Simulation summary

When YAuGa5 (P4/mmm) is calculated with DFT (r2SCAN), the atomic volume is 19.2 A^3/atom.
When IrNiCr (P2_1/m) is calculated with DFT (r2SCAN), the atomic volume is 12.4 A^3/atom.
When Ti6ON5 (C2/m) is calculated with DFT (r2SCAN), the atomic volume is 9.6 A^3/atom.
When Ru2Y7Se2 (Imm2) is calculated with DFT (r2SCAN), the atomic volume is 25.0 A^3/atom.
We ran DFT (r2SCAN) on Ca2Pt2Sn (Immm) and found that its atomic volume is 22.6 A^3/atom.
We ran DFT (r2SCAN) on Pu3CuTl2O12 (C2/m) and found that its atomic volume is 16.5 A^3/atom.
We ran r2SCAN+U on PdNiFrF5 (Imma) and found that its atomic volume is 16.6 A^3/atom.
When Ga4Pd3MgCa2 (P-4m2) is calculated with DFT (r2SCAN), the atomic volume is 19.4 A^3/atom.
When In(SO4)(OH) (C2/c) is calculated with DFT (r2SCAN), the atomic volume is 11.9 A^3/atom.
When SnFe8Nb3 (P3m1) is calculated with DFT (r2SCAN), the atomic volume is 13.8 A^3/atom.
When Zn4ZrCa3 (P4/mmm) is calculated with DFT (r2SCAN), the atomic volume is 22.4 A^3/atom.
When Cs3PrSm2Se6 (C2/m) is calculated with r2SCAN+rVV10, the atomic volume is 33.7 A^3/atom.
We ran DFT (r2SCAN) on LiMg3Zn (Cmcm) and found that its atomic volume is 18.7 A^3/atom.
We ran r2SCAN+U on PuRb4O5 (I4/m) and found that its atomic volume is 23.4 A^3/atom.
We ran DFT (r2SCAN) on Sr2Ni3Ge5 (Ibam) and found that its atomic volume is 17.8 A^3/atom.
We ran DFT (r2SCAN) on CaZnAl3 (I4mm) and found that its atomic volume is 19.7 A^3/atom.
When Ni9V2Hf (P4/mmm) is calculated with DFT (r2SCAN), the atomic volume is 11.6 A^3/atom.
When C7H14ClNO2 (P2_1/m) is calculated with r2SCAN+rVV10, the atomic volume is 8.3 A^3/atom.
When In5IrY3 (P-62m) is calculated with DFT (r2SCAN), the atomic volume is 24.0 A^3/atom.
We ran r2SCAN+rVV10 on NbRbCsI6 (C2) and found that its atomic volume is 47.7 A^3/atom.
When NiSr (Cmcm) is calculated with DFT (r2SCAN), the atomic volume is 25.8 A^3/atom.
When Ti6NiZn5 (Immm) is calculated with DFT (r2SCAN), the atomic volume is 15.1 A^3/atom.
When cesium pentafluoroaluminate (Pmn2_1) is calculated with DFT (r2SCAN), the atomic volume is 19.2 A^3/atom. When it is measured, the volume is 19.29 Å³/atom (295 K, diffraction).
When Cu3Te2S2 (C2/m) is calculated with DFT (r2SCAN), the atomic volume is 20.4 A^3/atom.
When nickelboussingaultite ((NH4)2Ni(SO4)2·6H2O) is calculated with r2SCAN+U+rVV10, the atomic volume is 8.3 A^3/atom. As measured, it has a volume of 8.77 Å³/atom (diffraction).
We ran DFT (r2SCAN) on Y4MgAl12 (Im-3m) and found that its atomic volume is 19.9 A^3/atom.
We ran r2SCAN+rVV10 on Sr2PtBi2 (C2/m) and found that its atomic volume is 30.0 A^3/atom.
We ran DFT (r2SCAN) on AlGa4Ag2 (R-3m) and found that its atomic volume is 17.3 A^3/atom.
We ran DFT (r2SCAN) on Ir2Sn3 (C2/c) and found that its atomic volume is 21.8 A^3/atom.
When Yb4Bi3O12 (P1) is calculated with DFT (r2SCAN), the atomic volume is 13.9 A^3/atom.
We ran DFT (r2SCAN) on VRuRhPt (Pmmm) and found that its atomic volume is 13.8 A^3/atom.
When Zn13Au3 (Amm2) is calculated with DFT (r2SCAN), the atomic volume is 14.8 A^3/atom.